First-principles data

1. CdZn₂SSe₂ (Cm), +3% [100] uniaxial strain: HSE06 theoretical electronic band gap 1.99 eV
2. ZrSn₃S₇Se (P3m1): AK13 theoretical electronic band gap 1.25 eV
3. stannite Cu₂ZnSiTe₄: PBEsol theoretical electronic band gap 0.20 eV; vs expt.: band gap 1.47 eV (tetragonal)
4. BaLa₂S₄ (Fd-3m): PBEsol+D3(BJ) theoretical electronic band gap 2.40 eV
5. Mg₆SSe₂Te₃ (Pm): PBEsol0 theoretical electronic band gap 3.35 eV
6. Y₆BiO₁₂ (R-3): r2SCAN+SOC theoretical electronic band gap 0.00 eV
7. AgPO₃ (C2/m): GW (G₀W₀@HSE06) theoretical electronic band gap 2.83 eV
8. Ag₂HgBr₂I₂ (P1): GW (G₀W₀@r2SCAN) theoretical electronic band gap 2.77 eV
9. Sr₃ZnCuO₅ (Imm2): PBEsol+DMFT theoretical electronic band gap 0.00 eV
10. InGa4BSb6 (P3m1): r2SCAN+D3(BJ) theoretical electronic band gap 0.00 eV
11. V₂MoO₈ (Cm): LDA theoretical electronic band gap 0.98 eV
12. InGaAl₂N₄ (C2/m), at 2.5 gigapascals: evGW@r2SCAN theoretical electronic band gap 3.74 eV
13. KAg₂CuO₂ (I4/mmm): HSE06 (remark: doubtful) theoretical electronic band gap 0.83 eV
14. Ge₄SSeTe₂ (R3m): HSE06 theoretical electronic band gap 0.57 eV
15. Pd₅Zn₂Cu (I4/mmm): HSE12 theoretical electronic band gap 0.00 eV
16. PtS (P4₂/mmc), +1.5% shear, axes [110] and [001]: GFN1-xTB (tight binding) (remark: doubtful: it relaxed to a cell whose proportions differ from the given one's by over 8%) theoretical electronic band gap 0.00 eV; vs expt.: unstrained PtS (P42/mmc): optical gap 0.8 eV (298 K)
17. orthorhombic CsPbBr₃, -2.4% [100] uniaxial strain: r2SCANh+SOC theoretical electronic band gap 3.25 eV
18. Mg3MoP4 (Pmn21), +0.5% uniaxial strain along [100]: HSE06 theoretical electronic band gap 1.22 eV
19. BaAg₂Sn₂ (Fmmm): HSE12s theoretical electronic band gap 0.00 eV
20. ZnTe (P6₄22), +1.5% [0001] uniaxial strain: DD-RSH-CAM theoretical electronic band gap 1.42 eV; vs expt.: unstrained ZnTe (F-43m): band gap 2.39 eV (2 K)
21. PbSnO₃ (Cmcm): r2SCAN+rVV10 theoretical electronic band gap 2.46 eV; vs expt.: PbSnO3 (Fd-3m): band gap 2.8 eV (powder, UV-vis diffuse reflectance)
22. HgPbF6 (R-3): PBE0 (remark: doubtful: it relaxed to a cell whose proportions differ from the given one's by over 8%) theoretical electronic band gap 3.73 eV
23. W2B (I4/mcm), +0.75% biaxial strain in the (110) plane: WC theoretical electronic band gap 0.00 eV; vs expt.: unstrained W2B (I4/mcm): band gap 0 eV (a metal, no gap)
24. In2BiSbS6 (Pmn21), -0.75% biaxial strain in the (100) plane: GW (G₀W₀@HSE06) theoretical electronic band gap 2.51 eV
25. SrGa₅ (P6/mmm): rev-vdW-DF2 theoretical electronic band gap 0.00 eV
26. BSi2As (I-42d): HSEsol+SOC theoretical electronic band gap 0.52 eV
27. CaSc₂ZrO₆ (R3), +2.4% shear, axes [11-20] and [0001]: HLE17 theoretical electronic band gap 4.58 eV
28. Zn₆Se₅O (Pm): HSE06 theoretical electronic band gap 1.17 eV
29. In₄AlPAs₄ (Imm2), +2% [100] uniaxial strain: SOGGA11 theoretical electronic band gap 0.31 eV
30. Cs₄Ca₂Te₃S (Cm): HSE12 theoretical electronic band gap 3.23 eV
31. GeH₃Cl (Cmc2₁), at 4 gigapascals: HSE06+D3 theoretical electronic band gap 5.89 eV
32. Ag₂Ga₅Al (I4/mmm): r2SCAN+SOC theoretical electronic band gap 0.00 eV